DFT results

## Sn3Ge3Si4 [Cm, no. 8], neutral tin vacancy (V_Sn) (next to 4 Ge), supercell size: 30 atoms, reference: pure elements
PET-OMat-S (machine-learned potential) results
formation energy: 1.52 eV

## GeSiN2O (100) surface [P21, no. 4], film thickness 9.6 Å
DFT (PBEsol) results
E_vac − E_VBM: 6.82 eV

## YScInN3 [P3m1], Hf substituting for Y, 1 in 4
DFT (PBEsol) results
lattice parameter a: 3.293 Å
unit-cell edge length c: 7.934 Å
mean distance between the dopant and its 6 nearest neighbours: 2.250 Å
change in cell volume per atom: -1.916 %

## Ga4AlP4As [R3m, no. 160]
DFT (PBEsol) results
hole eff. mass (directional harmonic avg.): 0.215 m₀
polycrystalline shear modulus in the Voigt-Reuss-Hill approximation: 49.57 GPa
VRH-averaged elastic modulus E: 123.8 GPa
stiffness matrix element C11: 157.6 GPa
stiffness matrix element C12: 49.63 GPa

## TiNbCN [I-4m2]
PET-MAD-S 1.6 (machine-learned potential) results
polycrystalline shear modulus in the Voigt-Reuss-Hill approximation: 155.9 GPa
VRH-averaged elastic modulus E: 387.9 GPa
highest Γ-point phonon frequency of the simulation cell: 667.6 1/cm
enthalpy of mixing ΔH_mix from the P4/mmm end members TiNbN2 and TiNbC2: -29.80 meV/atom
Poisson's ratio from the Hill-averaged bulk and shear moduli: 0.244
longitudinal acoustic velocity (polycrystalline average): 8.378 km s⁻¹
expt.: TiNbCN (alloy, Fm-3m): Young's modulus = 460 GPa (sound velocity), Poisson's ratio = 0.22 (sound velocity)

## In2PAs (11-20) surface [R3m, no. 160], film thickness 6.4 Å
PW91 results
CBM depth below vacuum: 4.48 eV

## NdLaBr4 [C2/m, no. 12], free-standing 2D crystal, 1 monolayer
PBE+D3(BJ) results
remark: doubtful
electronic density of states near the Fermi level (within about 0.2 eV): 0.596 states/eV per atom
spin polarization around the Fermi energy: 73.63 %

## TaSiC2 [P3m1, no. 156], carbon-site nitrogen (N_C) (next to 1 Si and 3 Ta), 1 of 16 replaced
DFT (PBEsol) results
electronic density of states near the Fermi level (within about 0.4 eV): 0.277 states/eV per atom

## TaSi3C4 [P3m1]
DFT (PBE) results
electronic density of states near the Fermi level (within about 0.2 eV): 0.295 states/eV per atom

## Ni4Fe3Pt [I4/mmm]
DFT (PBEsol) results
density: 10.85 g cm⁻³
average nearest-neighbour interatomic distance: 2.525 Å
lattice parameter a: 5.050 Å
unit-cell edge length c: 7.171 Å
average distance from Fe to its 12 nearest neighbors: 2.528 Å
average distance from Pt to its 12 nearest neighbors: 2.528 Å

## Cd3MgZn2S4Se2 [P3m1, no. 156]
DFT (PBEsol) results
formation enthalpy: -0.74 eV/atom

## Ni3Al4 [R-3m, no. 166], nickel-site gold (Au_Ni) (next to 3 Al and 9 Ni), 8.33% Au-doped
r2SCAN meta-GGA results
electronic density of states near the Fermi level (within about 0.4 eV): 0.520 states/eV per atom

## 4H-SnS2, free-standing 2D crystal, 1 monolayer
rSCAN results
remark: doubtful: it includes the strain energy of another functional's geometry
formation enthalpy: -0.50 eV/atom

## Ni3Ga (111) surface [Pm-3m, no. 221], film thickness 8.1 Å
MACE-MPA-0 (machine-learned potential) results
γ_surf: 1.83 J m⁻²

## ScBSe3 [I-4m2, no. 119], boron-site cobalt (Co_B), 1 in every 5, with -1.5% equibiaxial strain parallel to (001) in the ordered crystal's frame
DFT (PBE) results
spin polarization around the Fermi energy: 1.64 %
total magnetization of the cell: 3.223 Bohr magnetons
largest on-site spin moment: 2.079 Bohr magnetons

## PtInAl [F-43m, no. 216], neutral aluminum on the platinum site (Al_Pt), supercell size: 24 atoms, reference: pure elements
DFT-LDA results
remark: doubtful: it includes the strain energy of another functional's geometry
formation energy: 1.81 eV